Computed values

Crystal; Space group; Case; measured; Method; Volume [Å^3/atom]
VRu₂Zn; P4/mmm; pressurized to 8 GPa; -; GGA-PBEsol; 12.7
21R-SiC; -; +1.2% [11̄00] uniaxial strain; unstrained SiC (P3m1): volume = 10.33 Å³/atom (diffraction); PET-OMAD-S+D3(BJ) (machine-learned potential); 10.2
Mg₂CdHgTe₄; P3m1; (0001) plane strained biaxially by +1%; -; GGA-PBEsol; 34.3
Y₂ScInN₄; P4/mmm; -; -; r2SCAN+D3(BJ); 13.3